a learned potential, harmonic, on a structure that the potential relaxed and DFT didn't predicts that MgSb2Se4 [R-3m] has a MLIP-predicted lowest ω_opt(Γ) (< 0 if imaginary) of 38 cm^-1, a maximum phonon frequency at Γ from a machine-learned interatomic potential (no NAC) of 261 cm^-1, a lowest cell-doubling zone-boundary phonon frequency (MLIP, imaginary modes shown as negative) of 19 cm^-1, a most negative phonon frequency (MLIP, 0 if no imaginary modes) of 0 cm^-1, a highest phonon wavenumber calculated with a machine-learning force field of 289 cm^-1 and an average vibrational frequency calculated with a machine-learned force field of 126 cm^-1.

a learned potential, harmonic, on a structure that the potential relaxed and DFT didn't predicts that Mg2GaPN4 [Pc] has a MLIP-predicted lowest ω_opt(Γ) (< 0 if imaginary) of 168 cm^-1, a maximum phonon frequency at Γ from a machine-learned interatomic potential (no NAC) of 955 cm^-1, a lowest cell-doubling zone-boundary phonon frequency (MLIP, imaginary modes shown as negative) of 129 cm^-1, a most negative phonon frequency (MLIP, 0 if no imaginary modes) of 0 cm^-1, a highest phonon wavenumber calculated with a machine-learning force field of 1052 cm^-1 and an average vibrational frequency calculated with a machine-learned force field of 499 cm^-1.

a learned potential, harmonic, on a structure that the potential relaxed and DFT didn't gives Heusler MgPd2Sb a MLIP-predicted lowest ω_opt(Γ) (< 0 if imaginary) of 88 cm^-1, a maximum phonon frequency at Γ from a machine-learned interatomic potential (no NAC) of 235 cm^-1, a lowest cell-doubling zone-boundary phonon frequency (MLIP, imaginary modes shown as negative) of 40 cm^-1, a most negative phonon frequency (MLIP, 0 if no imaginary modes) of 0 cm^-1, a highest phonon wavenumber calculated with a machine-learning force field of 252 cm^-1 and an average vibrational frequency calculated with a machine-learned force field of 130 cm^-1.

a learned potential, harmonic, on a structure that the potential relaxed and DFT didn't predicts that Ba3BiBr2 [Immm] has a MLIP-predicted lowest ω_opt(Γ) (< 0 if imaginary) of 43 cm^-1, a maximum phonon frequency at Γ from a machine-learned interatomic potential (no NAC) of 124 cm^-1, a lowest cell-doubling zone-boundary phonon frequency (MLIP, imaginary modes shown as negative) of 17 cm^-1, a most negative phonon frequency (MLIP, 0 if no imaginary modes) of 0 cm^-1, a highest phonon wavenumber calculated with a machine-learning force field of 126 cm^-1 and an average vibrational frequency calculated with a machine-learned force field of 79 cm^-1.

a learned potential, harmonic, on a structure that the potential relaxed and DFT didn't gives Fe2WO6 [Pbcn] a MLIP-predicted lowest ω_opt(Γ) (< 0 if imaginary) of 27 cm^-1, a maximum phonon frequency at Γ from a machine-learned interatomic potential (no NAC) of 856 cm^-1, a lowest cell-doubling zone-boundary phonon frequency (MLIP, imaginary modes shown as negative) of 22 cm^-1, a most negative phonon frequency (MLIP, 0 if no imaginary modes) of 0 cm^-1, a highest phonon wavenumber calculated with a machine-learning force field of 856 cm^-1 and an average vibrational frequency calculated with a machine-learned force field of 378 cm^-1.

a learned potential, harmonic, on a structure that the potential relaxed and DFT didn't predicts that Rh4Ge3As [Pm] has a MLIP-predicted lowest ω_opt(Γ) (< 0 if imaginary) of 99 cm^-1, a maximum phonon frequency at Γ from a machine-learned interatomic potential (no NAC) of 276 cm^-1, a lowest cell-doubling zone-boundary phonon frequency (MLIP, imaginary modes shown as negative) of 52 cm^-1, a most negative phonon frequency (MLIP, 0 if no imaginary modes) of 0 cm^-1, a highest phonon wavenumber calculated with a machine-learning force field of 285 cm^-1 and an average vibrational frequency calculated with a machine-learned force field of 180 cm^-1.

a learned potential, harmonic, on a structure that the potential relaxed and DFT didn't predicts that CaFe2O4 [Cmcm] has a MLIP-predicted lowest ω_opt(Γ) (< 0 if imaginary) of 91 cm^-1, a maximum phonon frequency at Γ from a machine-learned interatomic potential (no NAC) of 674 cm^-1, a lowest cell-doubling zone-boundary phonon frequency (MLIP, imaginary modes shown as negative) of 65 cm^-1, a most negative phonon frequency (MLIP, 0 if no imaginary modes) of 0 cm^-1, a highest phonon wavenumber calculated with a machine-learning force field of 674 cm^-1 and an average vibrational frequency calculated with a machine-learned force field of 345 cm^-1. In experiments on CaFe2O4 (Pnma), the highest zone-centre phonon is 654 cm⁻¹ (single crystal, 300 K, polarized Raman scattering).

a learned potential, harmonic, on a structure that the potential relaxed and DFT didn't gives Sr3Sc2O5I2 [I4/mmm] a MLIP-predicted lowest ω_opt(Γ) (< 0 if imaginary) of -15 cm^-1, a maximum phonon frequency at Γ from a machine-learned interatomic potential (no NAC) of 784 cm^-1, a lowest cell-doubling zone-boundary phonon frequency (MLIP, imaginary modes shown as negative) of -63 cm^-1, a most negative phonon frequency (MLIP, 0 if no imaginary modes) of -63 cm^-1 and a highest phonon wavenumber calculated with a machine-learning force field of 837 cm^-1.

a learned potential, harmonic, on a structure that the potential relaxed and DFT didn't gives MnP-type IrSi [Pnma] a MLIP-predicted lowest ω_opt(Γ) (< 0 if imaginary) of 90 cm^-1, a maximum phonon frequency at Γ from a machine-learned interatomic potential (no NAC) of 432 cm^-1, a lowest cell-doubling zone-boundary phonon frequency (MLIP, imaginary modes shown as negative) of 47 cm^-1, a most negative phonon frequency (MLIP, 0 if no imaginary modes) of -26 cm^-1 and a highest phonon wavenumber calculated with a machine-learning force field of 463 cm^-1.

a learned potential, harmonic, on a structure that the potential relaxed and DFT didn't predicts that Zr3Ru [P4/mmm] has a MLIP-predicted lowest ω_opt(Γ) (< 0 if imaginary) of 112 cm^-1, a maximum phonon frequency at Γ from a machine-learned interatomic potential (no NAC) of 215 cm^-1, a lowest cell-doubling zone-boundary phonon frequency (MLIP, imaginary modes shown as negative) of 60 cm^-1, a most negative phonon frequency (MLIP, 0 if no imaginary modes) of 0 cm^-1, a highest phonon wavenumber calculated with a machine-learning force field of 228 cm^-1 and an average vibrational frequency calculated with a machine-learned force field of 150 cm^-1.

a learned potential, harmonic, on a structure that the potential relaxed and DFT didn't gives K2Fe2O(BO3)2 [P321] a MLIP-predicted lowest ω_opt(Γ) (< 0 if imaginary) of 37 cm^-1, a maximum phonon frequency at Γ from a machine-learned interatomic potential (no NAC) of 1338 cm^-1, a lowest cell-doubling zone-boundary phonon frequency (MLIP, imaginary modes shown as negative) of -14 cm^-1 and a highest phonon wavenumber calculated with a machine-learning force field of 1344 cm^-1.

a learned potential, harmonic, on a structure that the potential relaxed and DFT didn't predicts that Dy2Pd2Ga [Immm] has a MLIP-predicted lowest ω_opt(Γ) (< 0 if imaginary) of 84 cm^-1, a maximum phonon frequency at Γ from a machine-learned interatomic potential (no NAC) of 215 cm^-1, a lowest cell-doubling zone-boundary phonon frequency (MLIP, imaginary modes shown as negative) of 55 cm^-1, a most negative phonon frequency (MLIP, 0 if no imaginary modes) of 0 cm^-1, a highest phonon wavenumber calculated with a machine-learning force field of 225 cm^-1 and an average vibrational frequency calculated with a machine-learned force field of 111 cm^-1.

a learned potential, harmonic, on a structure that the potential relaxed and DFT didn't gives CaMgF4 [P21/c] a MLIP-predicted lowest ω_opt(Γ) (< 0 if imaginary) of 70 cm^-1, a maximum phonon frequency at Γ from a machine-learned interatomic potential (no NAC) of 513 cm^-1, a lowest cell-doubling zone-boundary phonon frequency (MLIP, imaginary modes shown as negative) of 18 cm^-1, a most negative phonon frequency (MLIP, 0 if no imaginary modes) of 0 cm^-1, a highest phonon wavenumber calculated with a machine-learning force field of 594 cm^-1 and an average vibrational frequency calculated with a machine-learned force field of 295 cm^-1.

a learned potential, harmonic, on a structure that the potential relaxed and DFT didn't predicts that CaCu5-type SrCu5 has a MLIP-predicted lowest ω_opt(Γ) (< 0 if imaginary) of 81 cm^-1, a maximum phonon frequency at Γ from a machine-learned interatomic potential (no NAC) of 240 cm^-1, a lowest cell-doubling zone-boundary phonon frequency (MLIP, imaginary modes shown as negative) of 51 cm^-1, a most negative phonon frequency (MLIP, 0 if no imaginary modes) of 0 cm^-1, a highest phonon wavenumber calculated with a machine-learning force field of 249 cm^-1 and an average vibrational frequency calculated with a machine-learned force field of 140 cm^-1.

a learned potential, harmonic, on a structure that the potential relaxed and DFT didn't gives double perovskite Ba2MnWO6 (element: Mn) a MLIP-predicted lowest ω_opt(Γ) (< 0 if imaginary) of 98 cm^-1, a maximum phonon frequency at Γ from a machine-learned interatomic potential (no NAC) of 820 cm^-1, a lowest cell-doubling zone-boundary phonon frequency (MLIP, imaginary modes shown as negative) of 79 cm^-1, a most negative phonon frequency (MLIP, 0 if no imaginary modes) of 0 cm^-1, a highest phonon wavenumber calculated with a machine-learning force field of 820 cm^-1 and an average vibrational frequency calculated with a machine-learned force field of 302 cm^-1. When it is measured, the highest zone-centre phonon is 810 cm⁻¹ (powder, Raman).

a learned potential, harmonic, on a structure that the potential relaxed and DFT didn't gives Sr10Bi4O3 [I4/mmm] (element: Sr) a MLIP-predicted lowest ω_opt(Γ) (< 0 if imaginary) of 30 cm^-1, a maximum phonon frequency at Γ from a machine-learned interatomic potential (no NAC) of 289 cm^-1, a lowest cell-doubling zone-boundary phonon frequency (MLIP, imaginary modes shown as negative) of -17 cm^-1, a most negative phonon frequency (MLIP, 0 if no imaginary modes) of -17 cm^-1 and a highest phonon wavenumber calculated with a machine-learning force field of 345 cm^-1.

a learned potential, harmonic, on a structure that the potential relaxed and DFT didn't predicts that ErMgAg [P-62m] has a MLIP-predicted lowest ω_opt(Γ) (< 0 if imaginary) of 63 cm^-1, a maximum phonon frequency at Γ from a machine-learned interatomic potential (no NAC) of 250 cm^-1, a lowest cell-doubling zone-boundary phonon frequency (MLIP, imaginary modes shown as negative) of 41 cm^-1, a most negative phonon frequency (MLIP, 0 if no imaginary modes) of 0 cm^-1, a highest phonon wavenumber calculated with a machine-learning force field of 257 cm^-1 and an average vibrational frequency calculated with a machine-learned force field of 127 cm^-1.

a learned potential, harmonic, on a structure that the potential relaxed and DFT didn't gives In4Se3S2 [C2/m] (element: In) a MLIP-predicted lowest ω_opt(Γ) (< 0 if imaginary) of 57 cm^-1, a maximum phonon frequency at Γ from a machine-learned interatomic potential (no NAC) of 259 cm^-1, a lowest cell-doubling zone-boundary phonon frequency (MLIP, imaginary modes shown as negative) of 26 cm^-1, a most negative phonon frequency (MLIP, 0 if no imaginary modes) of 0 cm^-1, a highest phonon wavenumber calculated with a machine-learning force field of 263 cm^-1 and an average vibrational frequency calculated with a machine-learned force field of 133 cm^-1.

a learned potential, harmonic, on a structure that the potential relaxed and DFT didn't predicts that Ag2(NO3)Cl [Pnma] has a MLIP-predicted lowest ω_opt(Γ) (< 0 if imaginary) of -67 cm^-1, a maximum phonon frequency at Γ from a machine-learned interatomic potential (no NAC) of 1433 cm^-1, a lowest cell-doubling zone-boundary phonon frequency (MLIP, imaginary modes shown as negative) of -66 cm^-1, a most negative phonon frequency (MLIP, 0 if no imaginary modes) of -67 cm^-1 and a highest phonon wavenumber calculated with a machine-learning force field of 1433 cm^-1.

a learned potential, harmonic, on a structure that the potential relaxed and DFT didn't gives BaY2O4 [Pnma] a MLIP-predicted lowest ω_opt(Γ) (< 0 if imaginary) of 60 cm^-1, a maximum phonon frequency at Γ from a machine-learned interatomic potential (no NAC) of 584 cm^-1, a lowest cell-doubling zone-boundary phonon frequency (MLIP, imaginary modes shown as negative) of 43 cm^-1, a most negative phonon frequency (MLIP, 0 if no imaginary modes) of 0 cm^-1, a highest phonon wavenumber calculated with a machine-learning force field of 617 cm^-1 and an average vibrational frequency calculated with a machine-learned force field of 284 cm^-1.

a learned potential, harmonic, on a structure that the potential relaxed and DFT didn't gives Sr3V2O8 [R-3m] a MLIP-predicted lowest ω_opt(Γ) (< 0 if imaginary) of -74 cm^-1, a maximum phonon frequency at Γ from a machine-learned interatomic potential (no NAC) of 901 cm^-1, a lowest cell-doubling zone-boundary phonon frequency (MLIP, imaginary modes shown as negative) of -73 cm^-1, a most negative phonon frequency (MLIP, 0 if no imaginary modes) of -74 cm^-1 and a highest phonon wavenumber calculated with a machine-learning force field of 986 cm^-1.

a learned potential, harmonic, on a structure that the potential relaxed and DFT didn't predicts that SrMg2Zn3 [P6/mmm] has a MLIP-predicted lowest ω_opt(Γ) (< 0 if imaginary) of 49 cm^-1, a maximum phonon frequency at Γ from a machine-learned interatomic potential (no NAC) of 271 cm^-1, a lowest cell-doubling zone-boundary phonon frequency (MLIP, imaginary modes shown as negative) of 42 cm^-1, a most negative phonon frequency (MLIP, 0 if no imaginary modes) of 0 cm^-1, a highest phonon wavenumber calculated with a machine-learning force field of 271 cm^-1 and an average vibrational frequency calculated with a machine-learned force field of 134 cm^-1.

a learned potential, harmonic, on a structure that the potential relaxed and DFT didn't gives Al2VO5 [Cmcm] a MLIP-predicted lowest ω_opt(Γ) (< 0 if imaginary) of 142 cm^-1, a maximum phonon frequency at Γ from a machine-learned interatomic potential (no NAC) of 940 cm^-1, a lowest cell-doubling zone-boundary phonon frequency (MLIP, imaginary modes shown as negative) of 85 cm^-1, a most negative phonon frequency (MLIP, 0 if no imaginary modes) of 0 cm^-1, a highest phonon wavenumber calculated with a machine-learning force field of 948 cm^-1 and an average vibrational frequency calculated with a machine-learned force field of 465 cm^-1.

a learned potential, harmonic, on a structure that the potential relaxed and DFT didn't predicts that Ti2Rh6H [Fm-3m] has a MLIP-predicted lowest ω_opt(Γ) (< 0 if imaginary) of 105 cm^-1, a maximum phonon frequency at Γ from a machine-learned interatomic potential (no NAC) of 709 cm^-1, a lowest cell-doubling zone-boundary phonon frequency (MLIP, imaginary modes shown as negative) of 100 cm^-1, a most negative phonon frequency (MLIP, 0 if no imaginary modes) of 0 cm^-1, a highest phonon wavenumber calculated with a machine-learning force field of 713 cm^-1 and an average vibrational frequency calculated with a machine-learned force field of 244 cm^-1.